Calculations on ordered BiAsTe₀.₅S₂.₅ in P-1 with r2SCAN+D4 yield a volume of 26 Å³/atom.
Calculations on LiPrMg₄Bi₄ in P3m1 with r2SCAN yield a volume of 29 Å³/atom.
Calculations on CeNb₅Ru₄ in P4/m with r2SCAN yield a volume of 17 Å³/atom.
Calculations on Pb₃Bi in Pm-3m with r2SCAN yield a volume of 32 Å³/atom.
Calculations on BaPtGe₃ in I4mm with PBE yield a volume of 22 Å³/atom. As measured, it has a volume of 21.31 Å³/atom (293 K, diffraction).
Calculations on KIrS₂ in R-3m with r2SCAN yield a volume of 20 Å³/atom.
With PBE, we obtain for ordered Ta₀.₅Nb₀.₅NiB in Pmn2₁ a volume of 11 Å³/atom.
Calculations on NbFeGa in Cmcm with r2SCAN yield a volume of 14 Å³/atom.